Simulation summary

## CdZnSi₂P₄ [I4̄, No. 82]
HSE results
volume per atom: 20 Å³/atom

## CaMgSn₂S₄ [R3m, No. 160]
r²SCAN+rVV10 results
volume per atom: 22 Å³/atom

## NaB₅N₅(PF₆) [P1, No. 1]
r²SCAN+rVV10 results
volume per atom: 12 Å³/atom

## Ra₂Pd₂Au [Cmmm, No. 65]
r²SCAN results
volume per atom: 29 Å³/atom

## copper dialuminide [Immm, No. 71]
r²SCAN results
volume per atom: 14 Å³/atom
observed: CuAl2 (I4/mcm): volume = 14.96 Å³/atom (diffraction)

## ZnPdIn₂Te₄ [I4̄2m, No. 121]
r²SCAN results
volume per atom: 32 Å³/atom

## GaTeCl [Pnnm, No. 58]
HSE06+D3 results
volume per atom: 28 Å³/atom
observed: volume = 28.80 Å³/atom (diffraction)

## Li₂CdPO₃N [Pmn2₁, No. 31]
HSE results
volume per atom: 11 Å³/atom

## Ra₁₆Lu₈Ta₇NbO₄₈ [Fm3̄m, No. 225]
PBE0 results
volume per atom: 15 Å³/atom

## palladium(IV) oxide [P3̄m1, No. 164]
rev-vdW-DF2 results
volume per atom: 12 Å³/atom

## iron orthovanadate [I4₁md, No. 109]
r²SCAN+U results
volume per atom: 10 Å³/atom
observed: FeVO4 (Cmcm): volume = 11.86 Å³/atom (diffraction)

## Bi₄Pt₄O₁₃ [F4̄3m, No. 216]
r²SCAN results
volume per atom: 13 Å³/atom